First-principles data

HSE06 predicts that monoclinic Ba2TmCl7 (P21/c) (remark: 4f levels left out) has a calculated lowest direct bandgap of 6.42 eV.

HSE06 predicts that orthorhombic TlCuHfS3 (Cmcm) has a calculated lowest direct bandgap of 1.76 eV and a calculated electronic band gap E_g with SOC included of 1.73 eV.

HSE06 predicts that alpha-Bi2Te3 has a calculated lowest direct bandgap of 0.87 eV and a calculated electronic band gap E_g with SOC included of 0.08 eV. As measured, Bi2Te3 (R-3m) has a smallest direct gap of 0.18 eV and a band gap of 0.13 eV (rhombohedral tetradymite, earlier experiments).

HSE06 predicts that orthorhombic LuScO3 (Ibca) has a calculated lowest direct bandgap of 5.70 eV.

HSE06 gives Mg2HgTe3 (Cc) a calculated lowest direct bandgap of 2.01 eV.

HSE06 gives trigonal Mg3SeS2 (P-3m1) a calculated lowest direct bandgap of 3.88 eV and a calculated electronic band gap E_g with SOC included of 2.80 eV.

HSE06 gives monoclinic Ca2GaSe4 (P21/c) a calculated lowest direct bandgap of 1.51 eV and a calculated electronic band gap E_g with SOC included of 1.46 eV.

HSE06 gives inverse spinel Zn2SnO4 (Imma) a calculated lowest direct bandgap of 2.81 eV and a calculated electronic band gap E_g with SOC included of 2.81 eV.